DFT results

[PBE] PtGa (space group P213): bulk modulus = 165 GPa
[r2SCAN] Cs1 K1 Pd1 Po2 (space group Pmmn): magnetic moment per atom = 0.00 μ_B/atom
[HSE06] As1 Ga1 Si2 (space group I4̄2d): calculated Eg (direct) = 1.23 eV, crystallographic density Dx = 3.86 g cm⁻³, energy above the lowest-energy combination of other phases = 235 meV per atom
[r2SCAN] Rb2SeCl6 (space group Fm-3m): E_form = -1.33 eV/atom
[the filling of voids (a learned potential's choice of filling)] chromium dioxide (CrO₂) (space group C2/m), element: Li: lithium uptake in atoms per formula unit = 0.2
[HSE06] Cs2CuAuI6 (space group I4/mmm): calculated Eg (direct) = 1.29 eV
[HSE06] tungsten sulfoselenide (WSeS) (space group P3̄m1): calculated Eg (direct) = 2.11 eV [expt.: WSeS (alloy, P63/mmc): optical gap = 1.77 eV (1 layer, micro-photoluminescence peak)]
[HSE06] Cs2CdV2O6Cl2 (space group Cm): calculated Eg (direct) = 4.32 eV
[HSE06] antifluorite lithium selenide (space group Fm3̄m): magnetic moment per atom = 0.00 μ_B/atom
[PBEsol+DMFT at 600 K with U = 6 eV and a fixed double counting, paramagnetic] NiAs-type TiSb (space group P63/mmc), u: 6.0, double counting: fixed, kelvin: 600: paramagnetic DMFT band gap = 0.0 eV, DMFT mass enhancement 1/Z = 1.5, coefficient of the T-linear electronic heat capacity per formula unit in DMFT = 7.3 mJ/(mol K²), largest long-lived local moment along one axis in paramagnetic DMFT = 0.3 μ_B, largest instantaneous local magnetic moment along one axis from DMFT = 1.68 μ_B
[DD-r2SCANH] wurtzite-derived beryllium silicon nitride: excess of the smallest direct bandgap over the fundamental bandgap at the DD-r2SCANH level = 0.17 eV
[r2SCAN] CoB (space group I41/amd) (remark: the magnetic order is undecided): largest atom-resolved magnetic moment = 0.34 μ_B, spontaneous magnetization = 0.23 T, unsigned degree of spin polarisation at EF = 26 %, lowest energy among non-FM spin configurations, referenced to FM = 2 meV per magnetic atom